First-principles data

## B-ditantalum pentoxide (C2/c, #15), shear strain of +4.5% between the [001] and [010] directions
DFT (r2SCAN) results
calculated minimum vertical band gap: 3.807 eV
measured: unstrained Ta2O5 (Amm2): band gap = 4.0 eV (powder, diffuse reflectance)

## InSbTe3, ultrathin sheet
HSE06@PBE results
calculated minimum vertical band gap: 1.388 eV

## ordered Ge0.5Si0.5O2 (C2221, #20), +1% isotropic strain within the (001) plane
revPBE+D3 results
volume: 13.4 Å³/atom

## Ta3WO8 (Cmmm, #65), +3% isotropic strain within the (001) plane
DFT (PBE) results
distance from Ta to its farthest first-shell neighbor: 2.113 angstrom
perpendicular strain ε_⊥ along the (001) normal: -2.073 %

## lead metastannate (P4mm, #99)
HSEsol results
calculated E_gap: 2.62 eV
measured: PbSnO3 (Fd-3m): band gap = 2.8 eV (powder, UV-vis diffuse reflectance)

## B2 GdAu
DFT (LDA) results
magnetization M: 3.52 Bohr magnetons per atom

## PdNiGeSi (Pm), -3% uniaxial strain along [100], other dimensions held
DFT (r2SCAN) results
average nearest-neighbor distance: 2.346 angstrom
distance from palladium to the closest atom in its first coordination shell: 2.363 angstrom
distance from Pd to its farthest first-shell neighbor: 2.952 angstrom

## AlGaInAs3 (P3m1, #156)
MACE-MPA-0 (machine-learned potential) results
lowest optical phonon frequency at Γ (imaginary shown as negative): 44.77 1/cm

## indium sesquitelluride, ultrathin sheet
DFT (PBEsol) results
formation energy from the elements: -0.20 eV atom⁻¹

## YSc2N3 (C2/m), C2/m order with 44% unlike pairs
WC results
remark: doubtful: it includes the strain energy of another functional's geometry
total energy with respect to the C2/m configuration with 50% unlike-atom pairs: -8.377 meV per atom

## Ca2Mg4AsBi3 (Cm, #8)
DFT (LDA) results
volume: 27.1 Å³/atom

## ordered Sn0.25Si0.75 (R3m, #160), uniaxial strain ε = +1.5% along [0001]
CHGNet 0.3.0 (machine-learned potential) results
remark: without LO-TO splitting
maximum zone-center phonon frequency (no LO-TO splitting): 332 1/cm

## filled skutterudite Fe4LaP12, +1% isotropic strain within the (001) plane
DFT (PBEsol) results
remark: doubtful
N(E) within ~0.4 eV of E_F: 0.295 states/eV per atom

## Pb2NbRuO6 (P4/mmm), -0.75% biaxial strain in the (001) plane
DFT (PBE) results
magnetization M: 0.11 Bohr magnetons per atom

## ordered ZrSe0.5Te1.5 (P3m1, #156)
DFT (PBE) results
N(E) within ~0.4 eV of E_F: 0.411 states/eV per atom

## L12 Ni3Sn (Pm-3m, #221)
DFT (PBEsol) results
remark: doubtful
N(E) within ~0.2 eV of E_F: 0.511 states/eV per atom